Computed values

When LiAgPb2I6 (space group R3) is calculated with TASK (remark: doubtful), the hole mass (harmonic mean over directions) is 2.079 m_e. When ZnCo3Al2 (space group P4/mmm) is calculated with PET-OMat-S (machine-learned potential), the volume is 11.7 Å³ per atom. When ordered InP0.8Sb0.2 (space group I-4m2) (-3% biaxial strain in the (001) plane) is calculated with HSE12, the calculated smallest direct gap is 0.943 eV. When MnCoIrSn (space group Pmmm) is calculated with MACE-MPA-0 (machine-learned potential), the lowest optical phonon at the zone centre (negative if imaginary) is 105.1 cm⁻¹. We ran HISS on Cd5ZnS4Te2 (space group P3m1) and found that its volume is 27.1 Å³ per atom. We ran r2SCAN meta-GGA on In4AlAsP4 (space group R3m) (remark: without LO-TO splitting) and found that its top optical phonon is 436 cm⁻¹. When InGaTe3 (space group Cmc21) is calculated with HSE06+D3(BJ), the volume is 30.3 Å³ per atom. We ran vdW-DF on aluminium monoxycarbide (Al2CO) (space group R-3m) (+1% biaxial strain in the (11-20) plane) and found that its volume is 10.6 Å³ per atom. When fluorite-type nickel disilicide is calculated with GFN1-xTB (tight binding) (remark: without LO-TO splitting), the top optical phonon is 185 cm⁻¹. When ordered Ba0.25Ca0.75Ge2 (space group R32) (-4.5% uniaxial strain along [0001]) is calculated with N12, the lowest optical phonon at the zone centre (negative if imaginary) is -47.09 cm⁻¹. When Sn3Pb3Si2 (space group P3m1) is calculated with r2SCAN+SOC, the volume is 33.1 Å³ per atom. We ran DFT (PBEsol) on AlIn3P3Sb (space group Pm) (+2.4% uniaxial strain along [100], other dimensions held) and found that its lowest optical phonon at the zone centre (negative if imaginary) is 44.94 cm⁻¹. When Mg6GeO8 (space group Fm-3m) (at 12 GPa) is calculated with DFT (PBEsol), the lowest optical phonon at the zone centre (negative if imaginary) is 229.9 cm⁻¹, the mean lattice thermal conductivity at 300 K is 25.47 W/(m K) and the mean lattice thermal conductivity at 300 K with a single isotope of each element is 26.66 W/(m K). We ran DFT (PBEsol) on LaZr3N4 (space group Cmmm) and found that its elastic Debye temperature is 595.2 K. When CaZnGa2 (space group R-3m) is calculated with DFT (PBEsol), the resistivity at 300 K is 18.9 μΩ cm. We ran MGGAC on Ru3Cu2Ag (space group P3m1) and found that its net moment is 0.34 μB per atom. We ran DFT (PBEsol) on TaPb2CGe2 (space group I-4m2) and found that its volume is 22.2 Å³ per atom. When NbPd6Sb (space group P4/mmm) is calculated with DFT (PBEsol), the calculated band gap is 0.00 eV. We ran HSE06 hybrid DFT on TiPdNiGa (space group F-43m) (remark: doubtful: it includes the strain energy of another functional's geometry) and found that its energy of formation is -0.65 eV per atom. When YCuMnGe2 (space group I-4m2) is calculated with HSE06 hybrid DFT (remark: without LO-TO splitting), the top optical phonon is 258 cm⁻¹. We ran HSE06 hybrid DFT on Ni5SnSb (space group P4/mmm) and found that its bulk modulus is 162 GPa. When BaTiS3 (space group P4mm) is calculated with HISS, the volume is 22.3 Å³ per atom. Experimentally, BaTiS3 (P63/mmc) has a volume of 22.92 Å³/atom (diffraction). We ran DFT (PBEsol) on B2 RhAl (space group Pm-3m) and found that its volume is 13.1 Å³ per atom. When ScPd5Sb (space group P4/mmm) is calculated with HSE12s+SOC, the calculated band gap is 0.00 eV.